Calculated properties

r²SCAN predicts that CaRhZn₂ intermetallic (Cmcm, orthorhombic) has a volume of 18.7 Å³ per atom.

PET-OMAD-S (machine-learned potential) gives Ca₃La₆BC₂Sn₃ (C2/m, monoclinic) a volume of 26.8 Å³ per atom.

GGA-PBEsol gives Sr6AlSb2 (P-62m) a volume of 36.3 Å³ per atom.

r²SCAN predicts that Cu₂ZnGeTeSe₃ (P1, triclinic) has a volume of 23.1 Å³ per atom.

HSE06+D3(BJ) predicts that NbTeSe (Cm) (remark: doubtful: this method may have relaxed the cell to another structure than the given one) has a volume of 22.6 Å³ per atom.

LDA gives rock-salt VN (Fm3̄m, cubic) a volume of 8.3 Å³ per atom. In the lab, VN (Fm-3m) shows a volume of 8.79 Å³/atom (diffraction).

r²SCAN+rVV10 gives silver manganese selenide (AgMnSe₂) (P3̄m1, trigonal) a volume of 20.0 Å³ per atom.

HISS gives Hg₈S₆TeSe (Cm, monoclinic) a volume of 26.8 Å³ per atom.

GGA-PBEsol gives Ba₃Zn₂SnPb₃ intermetallic (Cm, monoclinic) a volume of 31.6 Å³ per atom.

GGA-PBEsol predicts that Pb₄CdSeSTe₃ (Cm, monoclinic) has a volume of 29.4 Å³ per atom.

PET-MAD-S 1.6 (machine-learned potential) gives CdS (P42/mnm) a volume of 26.5 Å³ per atom. Measurements on CdS (F-43m) find a volume of 24.81 Å³/atom (diffraction).

r²SCAN predicts that MgYAg2 (P4/mmm) has a volume of 21.1 Å³ per atom.